Calculated properties

CuZn3Te4 (No. 186); PBE; heat of formation -0.33 eV per atom
4H-BAs with a thickness of 20 µm and a doping density of 3.7 × 10^15 cm^-3; PBE bands corrected to HSE06 with PBE electron-phonon scattering, in energy-diffusion and device equations; BV 576 V; E_max at breakdown 0.865 MV/cm
Hf2CO2 (No. 164); r2SCAN; atomic volume 11.7 Å³ per atom
TlCl3 (C2/m), (021) surface; r2SCAN+rVV10; γ_surf 0.21 J/m²
Y2ThTe3 (Immm), (001) surface; r2SCAN+rVV10; E_vac − EF 3.13 eV
Si with 3×10¹³ cm⁻³ Al at +0.38% strain; VASP (PBEsol) (remark: the next with an even envelope); energy splitting to the next level 25.6 meV
Hf4CS (No. 194); r2SCAN; D_calc 11.85 g/cm³; formation energy with respect to competing phases 80 meV/atom; DOS(EF) 0.51 per eV per atom
ZnTe with a ZnSe content of 10% and sodium doping of 10^20.3 cm⁻³, for a growth temperature of 1000 °C and an anion share of 0.4; VASP (PBEsol with hybrid band edges); log10 of the p-type carrier density in 1/cm³ 17.02; log₁₀ of the charge carried by compensating defects in e per cm³ 19.35; supersaturation in energy terms 0.213 eV
ScTaC2(10-14) slab (No. 166); r2SCAN; E_vac − EF 4.19 eV
NdNiSb (No. 194); PBE (remark: 4f moments left out); net magnetic moment μ 0.00 μB per atom
Ba2PdAg (No. 225); r2SCAN; net magnetic moment μ 0.00 μB per atom
K2TiTeO6 (No. 146); HSE06; computed minimum direct band gap 4.17 eV
Ge grown at 900 °C and doped with Al to 10^19.63 cm⁻³; VASP (PBEsol with hybrid band edges); log10 of the p-type carrier density in 1/cm³ 19.63; acceptor ionization energy EA 0.00694 eV; supersaturation in energy terms -0.484 eV
ScIrBi (No. 63); r2SCAN+rVV10; D_calc 11.06 g/cm³; E_coh 5.33 eV per atom; DOS(EF) 0.55 per eV per atom
B2 ScPd(110) slab; PBE; E_vac − EF 3.59 eV
CaAu2 (No. 139); r2SCAN+rVV10; atomic volume 20.9 Å³ per atom [experimental value: CaAu2 (Imma): volume 21.88 Å³/atom (diffraction)]